{"formula": "orthorhombic PbCoNb", "sg": "Imm2", "case": "Fe on the Co site, under +3% of biaxial strain in the (110) plane, 12.5% Fe", "xc": "DFT (PBEsol)", "remark": "doubtful: the moment doesn't fit the electron count, so bands are partly filled on this k-mesh", "computed maximum gap around the Fermi energy [eV]": 0.572, "computed energy separation between the highest filled and lowest empty states [eV]": 0.000}
{"formula": "rhombohedral AgCoSi₄ (112̄0) surface", "sg": "R3̄m", "case": "3.8 Å film", "xc": "DFT (PBE)", "remark": "doubtful: it includes the strain energy of another functional's geometry", "surface energy per unit area [J m⁻²]": 1.1}
{"formula": "Hf2S2TeSe", "sg": "P-1", "xc": "SevenNet-l3i5 (machine-learned potential)", "remark": "doubtful: it includes the strain energy of another functional's geometry", "ΔH_mix relative to HfSSe (C2/m) and HfSTe (C2/m) [meV/atom]": 1.218}
{"formula": "monoclinic Ga₂In₅AlTe₃Se₅", "sg": "Pm", "xc": "DFT-LDA", "average volume per atom [Å3/atom]": 29}
{"formula": "hexagonal BN", "sg": "P6̄m2", "xc": "rev-vdW-DF2", "average volume per atom [Å3/atom]": 9, "experiment": "BN (F-43m): volume = 5.91 Å³/atom (diffraction)"}
{"formula": "FeS2", "case": "(001) film, about 8 Å thick, with Te for the outermost S", "xc": "DFT (PBE)", "ionization potential [eV]": 4.1}
{"formula": "orthorhombic NiFeB", "sg": "Ima2", "xc": "MACE-MPA-0 (machine-learned potential)", "remark": "without LO-TO splitting", "highest phonon wavenumber at q = 0 (without LO–TO splitting) [cm^-1]": 486}
{"formula": "tetragonal SnTiSr₂O₆ (100) surface", "sg": "I4/m", "case": "8.5 Å film", "xc": "DFT (PBEsol)", "ionization potential [eV]": 6.3}
{"formula": "RuNbSb half-Heusler (110) surface", "case": "8.7 Å film", "xc": "DFT (PBE)", "ionization potential [eV]": 4.2}
{"formula": "AuAgTe4", "sg": "P2/c", "case": "Pb substituting for Ag, 1 in 4", "xc": "r2SCAN+rVV10", "remark": "doubtful", "substitution energy E_sub [eV]": 0.1}
{"formula": "orthorhombic WSiGe (010) surface", "sg": "Pmmn", "case": "8.1 Å film", "xc": "DFT-LDA", "computed energy gap [eV]": 0.0}
{"formula": "orthorhombic CdLa₂Si (010) surface", "sg": "Amm2", "case": "6.8 Å film", "xc": "DFT (PBE)", "computed energy gap [eV]": 0.0}
{"formula": "As2Te3", "sg": "C2/m", "xc": "r2SCAN+D3(BJ)", "remark": "doubtful: the gap is so narrow that the bands may be inverted", "effective mass of electrons [m_e]": 0.16, "experiment": "electron mass = 0.36 m_e (300 K)"}
{"formula": "HgTe", "sg": "F-43m", "xc": "DFT-LDA", "average volume per atom [Å3/atom]": 34, "experiment": "volume = 33.70 Å³/atom (diffraction)"}
{"formula": "PbSiO4", "sg": "Pmn21", "case": "(100) surface, 6.0 Å film", "xc": "HSE06@PBE", "computed minimum direct band gap [eV]": 1.769}
{"formula": "BaMg2Pb2", "sg": "P4/nmm", "case": "(100) surface, 4.9 Å film", "xc": "DFT (PBEsol)", "N(E) within ~0.2 eV of EF [states/eV per atom]": 0.463}